When LaTaO4 (P21/c) is measured, the volume is 13.63 Å³/atom (diffraction). Within DFT (PBEsol), monoclinic LaTaO4 (space group P21/c) is found to have an atomic volume of 13 Å^3/atom.

Within rMS-RPBEl, the (112̄0) LaIrNi₂ surface (space group R3m, No. 160) (8.4 Å thin film) is found to have a vacuum work function of 3.5 eV.

Within DFT (PBEsol), AgP₃O₈ (space group C2/m, No. 12) is found to have an effective mass of electrons of 0.56 m_e.

A neutral Zr vacancy (site 1 of 2) in HfZr3N4 (space group P-6m2) (32-atom cell) was studied in DFT (PBEsol), where its DOS within ~0.4 eV of E_F equals 0.267 states/eV per atom.

Pd on the Ir site in Y₃Ir₂RhZn₃ (space group P6̄2m, No. 189) (16.7% Pd doping) was studied in optPBE-vdW, where its DOS within ~0.4 eV of E_F equals 0.526 states/eV per atom.

the (1 1 0) YScN₂ surface (space group I4₁/amd, No. 141) (6.6 Å thin film) was studied in HSE06 hybrid DFT, where its calculated E_g (direct) equals 1.968 eV.

A film with its surfaces parallel to the (001) planes of RbNaCdO₂ (thickness t ≈ 7 Å (ordered-cell indices), Cs substitution at the outermost Rb sites) was studied in HSE06 hybrid DFT, where its ionization energy equals 4.2 eV.

Within DFT (PBEsol), BaCa₂Mg (space group C2/m, No. 12) is found to have a DOS within ~0.4 eV of E_F of 1.133 states/eV per atom.

Within r2SCAN meta-GGA, the (0 0 1) rock salt AgCl surface (space group Fm3̄m, No. 225) (13.6 Å thin film) is found to have an average nearest-neighbor distance ⟨d_NN⟩ of 2.748 Å, a vertical distance between the film's topmost and bottommost nuclei of 11.26 Å and a shortest interatomic distance of 2.716 Å.

the (1 0 0) Ag₂In₂Sn surface (space group P4/mbm, No. 127) (8.2 Å thin film) was studied in HSE06 hybrid DFT, where its calculated bandgap equals 0.0 eV.

Au on the Pt site (next to 5 Pt, 8 Sc and 1 Zn) in Sc₅Pt₄Zn (space group P4/mmm, No. 123) (substituted fraction x = 1/16) was studied in DFT (PBEsol), where its ΔE_sub equals 0.8 eV.

Within HSE06 hybrid DFT, CuAlSTe (space group Cc, No. 9) is found to have a shortest interatomic distance of 2.289 Å.

Within HSE06 hybrid DFT, Hg on the Al site in Rh2O3(II)-type Al₂O₃ (substituted fraction x = 1/16) is found to have an a-axis length of 7.124 Å, a b lattice parameter of 4.839 Å, a c of 4.979 Å, an average distance from the dopant site to its 6 nearest neighbors of 2.182 Å and a ΔV_atom/V_atom of 3.738 %.

AgCu₂Al (space group P4mm, No. 99) was studied in r2SCAN meta-GGA, where its a-axis length equals 3.019 Å, its c equals 5.993 Å, its crystallographic density D_x equals 7.965 g/cm^3, its average nearest-neighbor distance ⟨d_NN⟩ equals 2.550 Å and its shortest interatomic distance equals 2.488 Å.

Within r²SCAN+SOC, Zn on the Si site in Sc₅Si₂Bi (space group Fmmm, No. 69) (substituted fraction x = 1/8) is found to have a ΔE_sub of 1.1 eV.

Within r2SCAN meta-GGA, Zn on the Pt site (site 4 of 4) in Pt₉CuSn₂ (space group P4/mmm, No. 123) (substituted fraction x = 1/18) is found to have a ΔE_sub of -1.0 eV.

the (1 1 0) MnFe₂F₈ surface (space group I4̄2m, No. 121) (10.0 Å thin film) was studied in DFT (PBEsol) (remark: not the ground state), where its calculated bandgap equals 0.0 eV.

MoGe5N8 (space group Pm) (middle pair) was studied in PET-OMat-S (machine-learned potential), where its pair interaction energy (negative = attractive) equals -0.571 eV.

Hf₃ZrC₂N₂ (space group R3m, No. 160) was studied in PET-OMAD-S (machine-learned potential), where its atomic volume equals 12 Å^3/atom.

Within r2SCAN meta-GGA, a neutral Pt interstitial in ScPt2Sn (space group P63/mmc) (32-atom cell) is found to have a maximum host-atom displacement Δr_max of 0.463 Å.

The (010) surface of TaW3 (space group Immm) (9.0 Å film) was studied in r²SCAN+rVV10, where its vacuum work function equals 4.8 eV.

Within HISS, the (112̄0) Mo₂C surface (space group R3̄m, No. 166) (7.4 Å thin film) (remark: doubtful: it includes the strain energy of another functional's geometry) is found to have a surface energy γ of 3.6 J m⁻².

Within HSEsol, the (1 1 0) B2 OsAl surface (6.4 Å thin film) is found to have a DOS within ~0.2 eV of E_F of 0.644 states/eV per atom.

Within PBEsol+DMFT, MnTi₃C₂As₂ (space group P3m1, No. 156) is found to have a largest lasting magnetic moment of any d shell in the paramagnetic regime of 1.598 Bohr magnetons and a maximum equal-time d-shell moment of 2.408 Bohr magnetons.

Within DFT-LDA, Cu₃BiSe₄ (space group Pmn2₁, No. 31) is found to have a DOS within ~0.4 eV of E_F of 0.626 states/eV per atom.

Within r²SCAN-L, the (1 0 0) Ca₂Ni₂Zn surface (space group Immm, No. 71) (8.2 Å thin film) (remark: doubtful: it includes the strain energy of another functional's geometry) is found to have a surface energy γ of 1.0 J m⁻².

Pd₂Ge (space group I4/mmm, No. 139) was studied in sX-LDA, where its calculated bandgap equals 0.0 eV.

the (1 0 1) Sc₅Ru₄Ga surface (space group P4/mmm, No. 123) (9.4 Å thin film) was studied in vdW-DF2, where its DOS within ~0.2 eV of E_F equals 0.756 states/eV per atom.

Within TM, a neutral Mo vacancy in Mo3Ru (space group Pm-3n) (32-atom cell, Ru-rich) (remark: doubtful: it includes the strain energy of another functional's geometry) is found to have a defect formation energy of 2.9 eV.

Within DFT (PBEsol), Pt on the Ca site in CaTi₂O₄ (space group Cmcm, No. 63) (substituted fraction x = 1/6) is found to have a DOS within ~0.4 eV of E_F of 0.393 states/eV per atom.

Ba₂Sr₂CuAgSb₂ (space group P4̄m2, No. 115) was studied in r²SCAN+rVV10, where its calculated bandgap equals 0.3 eV.

Within r2SCAN meta-GGA, Ni on the Ru site in MgRuFeP₂ (space group I4̄m2, No. 119) (substituted fraction x = 1/5) is found to have a DOS within ~0.4 eV of E_F of 0.466 states/eV per atom.